Crystal, Space group, Case, Method, Remark, Result, experimental value
FeRh3Al2, P4/mmm, -, HISS, -, magnetic moment 0.80 μB per atom, -
ordered SrSn₂Sb₀.₅As₁.₅, "Cm, #8", -, mBEEF, -, energy of mixing from SrSn2Sb2 and SrSn2As2 in the R-3m structure 9.627 meV/atom, -
ordered AlAs₀.₄P₀.₆, "R3m, #160", -, LDA, -, volume 20.9 Å³ per atom, -
ZnSiGeO₅, "C2/c, #15", -, r2SCAN+D3(BJ), doubtful: it includes the strain energy of another functional's geometry, formation energy -2.16 eV per atom, -
Cu₂PtIn intermetallic, "I4/mmm, #139", on the lattice of Rh2PtIn, PBEsol, -, "resistivity times mean free path, ρλ (along c) 7.766 10⁻¹⁶ Ω m²", -
K₂ThPbSeS₃, "Pm, #6", -, r2SCAN, -, lowest optical phonon at the zone centre (negative if imaginary) 41.97 cm⁻¹; mean electronic relative permittivity 5.173; long-wavelength refractive index (mean over directions) 2.274, -
Ca₂Zn₄B₄ON, "Cmmm, #65", -, LDA, -, density of states within about 0.4 eV of the Fermi level 0.235 states/eV per atom, -
Sn3Ge5, Cm, +1% biaxial strain in the (001) plane, r2SCAN, -, volume 27.6 Å³ per atom, -
WC-type zirconium monosulfide, "P6̄m2, #187", -, HISS, -, volume 17.5 Å³ per atom, ZrS (P4/nmm): volume 19.88 Å³/atom (diffraction)
Ba3SnN, Pm-3m, -, PBEsol, -, bulk modulus 37 GPa, -
silver hexafluorotitanate, "P3̄1m, #162", -, MS2, -, hole mass (harmonic mean over directions) 5.451 m_e, -
SrTeF₆, "Fm3̄m, #225", -, WC, -, volume 22.8 Å³ per atom, -